DFT results

1. triclinic TaScO₄(010) (P1̄), d_slab = 10.2 Å: r²SCAN computed smallest direct gap 2.945 eV
2. CaCl₂, thin (001)-oriented layer, thickness ≈ 10 Å, Mg substituted for the outermost Ca: LDA computed smallest direct gap 4.809 eV
3. orthorhombic MgGeN₂ (Pna2₁): PBE0@PBE computed smallest direct gap 4.749 eV; vs experiment: MgGeN2 (Pna21): band gap = 4.28 eV (film, optical transmittance)
4. zinc-blende AlN(110), d_slab = 4.7 Å: SCAN computed smallest direct gap 2.534 eV; vs experiment: AlN (F-43m): smallest direct gap = 5.93 eV (film, spectroscopic ellipsometry)
5. monoclinic TiHfO₄(100) (C2), d_slab = 9.7 Å: HSEsol computed smallest direct gap 4.592 eV
6. rhombohedral PbSrF₄(112̄0) (R3̄m), d_slab = 4.1 Å: HSE06@PBE computed smallest direct gap 6.571 eV
7. B1 CsBr(001), d_slab = 10.8 Å: r²SCAN computed smallest direct gap 4.988 eV; vs experiment: bulk CsBr (Pm-3m): band gap = 7.3 eV
8. orthorhombic TiGeO₄(100) (Pmn2₁), d_slab = 8.7 Å: LDA+U computed smallest direct gap 2.057 eV
9. anatase HfO₂(100), d_slab = 4.0 Å: HSE06@PBE computed smallest direct gap 6.182 eV; vs experiment: bulk HfO2 (phase not stated): smallest direct gap = 5.9 eV
10. wurtzite InAs(101̄0), d_slab = 7.5 Å: HSE06 computed smallest direct gap 1.379 eV; vs experiment: InAs (wurtzite, P63mc): band gap = 0.44 eV (nanostructure, 300 K, polarized photocurrent spectroscopy)
11. tetragonal AlGa₄N₅(100) (I4̄), d_slab = 10.6 Å: PBE (remark: doubtful: the gap is so narrow that the bands may be crossed or inverted) computed smallest direct gap 0.117 eV; vs experiment: Al0.2Ga0.8N (alloy, P63mc): optical gap = 3.88 eV (film, n-type, on sapphire, from transmission cut-off near 320 nm, nominal composition, optical transmission)
12. 2H-SnS2 (P-3m1), sheet, 3 layers: HSE06@PBE computed smallest direct gap 2.529 eV; vs experiment: bulk SnS2 (CdI2 type (C6), P-3m1): smallest direct gap = 2.88 eV (direct transition, optical absorption)
13. BaZnAsF (P4/nmm), (100) surface, 6.3 Å film: PBEsol computed smallest direct gap 0.893 eV
14. hexagonal BN (P6̄m2), 2D slab, 1 monolayer: HSE06 computed smallest direct gap 6.107 eV; vs experiment: BN (hexagonal layered, P63/mmc): smallest direct gap = 6.36 eV (film, 300 K, photocurrent excitation spectroscopy)
15. β-Ga2O3 (C2/m), (100) surface, 6.0 Å film: PBE computed smallest direct gap 2.252 eV; vs experiment: bulk Ga2O3 (β, C2/m): smallest direct gap = 4.9 eV (ARPES)
16. chalcopyrite InCuSe₂(110) (I4̄2d), d_slab = 8.2 Å: HSE06 computed smallest direct gap 1.583 eV; vs experiment: bulk InCuSe2 (chalcopyrite, I-42d): band gap = 1.02 eV (300 K)